DFT (r2SCAN) gives Cu at the Ni position (next to 8 Al and 6 Ni) in RuNi$_3$Al$_4$ (#123) (substituted fraction x = 1/12) a density of states within about 0.4 eV of the Fermi energy of 0.434 states/eV per atom.

BEEF-vdW predicts that the (100) surface of ZrTaW$_2$C$_4$ (#11) (11.9 Å thick film) has a density of states within about 0.2 eV of the Fermi energy of 0.476 states/eV per atom.

DFT (PBEsol) predicts that the (110) surface of VWGeSi3 (P4mm) (11.3 Å film) has a surface energy σ of 2.3 J m-2.

r2SCAN+rVV10 predicts that Zr substituting for Te (site 1 of 3) in alpha-As2Te3 (C2/m) (1 in 18) (remark: doubtful) has a substitutional energy of -0.2 eV.

DFT (PBEsol) gives Fe at the Pd position in Na$_2$PdH$_4$ (#139) (substituted fraction x = 1/4) (remark: doubtful: the run may have ended in a false, metastable or unconverged electronic or spin state) a substitutional energy of 2.6 eV.

SevenNet-0 (machine-learned potential) predicts that Mg$_8$SiGe$_3$O$_{16}$ (#6) has an enthalpy of formation of -2.5 eV atom⁻¹.

PET-OMAD-S (machine-learned potential) gives TaMo$_3$Ge$_4$Si$_4$ (#6) an isotropic shear modulus μ (Hill approximation) of 118.0 GPa, a VRH Young's modulus of 289.0 GPa and a Poisson's ratio ν$_H$ in the Hill approximation of 0.225.

SevenNet-0 (machine-learned potential) gives Mn$_2$Co$_8$Al$_3$In$_3$ (#6) an isotropic shear modulus μ (Hill approximation) of 40.38 GPa, a VRH Young's modulus of 111.8 GPa, a maximum zone-centre phonon frequency ω$_{max}$ of the modelled cell of 293.0 cm⁻¹, an energy relative to the composition-weighted average of MnCo$_4$In$_3$ and MnCo$_4$Al$_3$ in their R$\bar{3}$m forms of 36.13 meV atom⁻¹, a Poisson's ratio ν$_H$ in the Hill approximation of 0.384 and a polycrystalline longitudinal elastic wave velocity v$_l$ of 5.164 km s⁻¹.

r2SCAN+D3(BJ)-ATM gives S at the O position (site 1 of 3) in monoclinic Sr$_2$CaWO$_6$ (substituted fraction x = 1/24) a substitutional energy of 3.6 eV.

hybrid DFT (HSE06) predicts that TlNbOF$_4$ (#5) (remark: doubtful) has a harmonic mean of the directional hole effective masses of 1.504 m₀.

AM05 predicts that VMoSi4 (Cmme) has a density of states within about 0.4 eV of the Fermi energy of 0.315 states/eV per atom.

SevenNet-0 (machine-learned potential) predicts that Fe substituting for Ni in PtPd4Ni4 (I4/mmm) (1 in 12) has a substitutional energy of -0.2 eV.

WC gives Ni at the Rh position in Sr$_3$InRhO$_6$ (#167) (substituted fraction x = 1/4) (remark: doubtful: it includes the strain energy of another functional's geometry) a substitutional energy of 0.6 eV.

r2SCAN+D3(BJ)-ATM predicts that a neutral In vacancy (site 2 of 3) in Cu2In3Ga (P-4m2) (24-atom cell, from the pure elements) (remark: doubtful: it includes the strain energy of another functional's geometry) has a ΔE$_f$ of 1.4 eV.

TM predicts that Ru$_3$Al$_2$Si (#10) has a density of states within about 0.4 eV of the Fermi energy of 0.561 states/eV per atom.

DFT (r2SCAN) gives the (11$\bar{2}$0) surface of potassium hexafluorophosphate (#148) (7.3 Å thick film) a valence band maximum below the vacuum level of 9.7 eV.

DD-r2SCANH gives a neutral vacant In site (site 3 of 3) in In$_3$Al$_5$N$_8$ (#8) (48-site supercell) a calculated gap between the highest occupied and lowest unoccupied levels of 1.623 eV, a net magnetic moment of the simulation cell (spin only) of 3 μ_B and a largest on-site spin moment of 0.554 μ_B.

r2SCAN+D3(BJ)-ATM predicts that Y at the Zr position in rock-salt zirconium nitride (substituted fraction x = 1/16) has a density of states within about 0.4 eV of the Fermi energy of 0.307 states/eV per atom.

hybrid DFT (HSE06) gives MgZn$_5$S$_5$Se (#156) a calculated widest band gap in the vicinity of the Fermi level of 2.774 eV and a calculated gap between the highest occupied and lowest unoccupied levels of 2.774 eV.

Experimentally, Mn3Sn (hexagonal, AB-stacked breathing kagome, P63/mmc) has an ordered moment of 3 μB (for Mn, neutron diffraction). DFT (LDA) predicts that Mn$_3$Sn (#225) (remark: not the ground state) has a density of states within about 0.4 eV of the Fermi energy of 1.434 states/eV per atom, a spin polarization near E$_F$ of -34.01 % and a largest on-site spin moment of 3.091 μ_B.

DFT (LDA) gives a neutral interstitial F atom in Ga$_2$Al$_3$As$_4$Sb (#44) (30-atom supercell, referenced to the pure elements) (remark: doubtful: it includes the strain energy of another functional's geometry) a ΔE$_f$ of -3.3 eV.

MACE-MPA-0 (machine-learned potential) predicts that the (11$\bar{2}$0) surface of AuCu$_5$Sn$_6$ (#148) (3.6 Å thick film) has a surface energy σ of 0.5 J m-2.

optPBE-vdW predicts that a neutral vacant Al site (next to 4 Al, 4 Ta and 4 Ti) in Ti$_2$TaAl$_3$ (#65) (36-site supercell) has a density of states within about 0.4 eV of the Fermi energy of 0.721 states/eV per atom.

mBEEF gives SiSn (#58) a calculated band-gap energy of 0.9 eV.

HISS gives the (001) surface of RhSn$_4$ (#142) (5.8 Å thick film) an E$_{vac}$ − E$_F$ of 4.4 eV.

DFT (PBEsol) predicts that a (10-11) film of VB2 (about 8 Å thick, with Ti for the outermost V) has an E$_{vac}$ − E$_F$ of 4.5 eV.

DFT (LDA) gives YNiAl$_3$ (#62) a density of states within about 0.4 eV of the Fermi energy of 0.453 states/eV per atom.

SevenNet-0 (machine-learned potential) gives Hf$_2$Zr$_4$Sn$_2$Ge (#38) an enthalpy of formation of -0.6 eV atom⁻¹.

DFT (LDA) predicts that Sc$_3$As$_2$S (#12) has a calculated band-gap energy of 0.0 eV.

hybrid DFT (HSE06) predicts that Co at the Ge position in germanium diselenide (#122) (substituted fraction x = 1/10) has a calculated gap between the highest occupied and lowest unoccupied levels of 0.505 eV, a net magnetic moment of the simulation cell (spin only) of 3 μ_B and a largest on-site spin moment of 2.263 μ_B.

TASK gives a 2D sheet of Zr$_3$S$_2$Se$_4$ an E$_{vac}$ − E$_{CBM}$ of 4.8 eV.

PET-OMat-S (machine-learned potential) predicts that Ti$_2$TaRu$_3$ (#65) (remark: without LO-TO splitting) has an ω$_{max}$(Γ) of 263 cm⁻¹.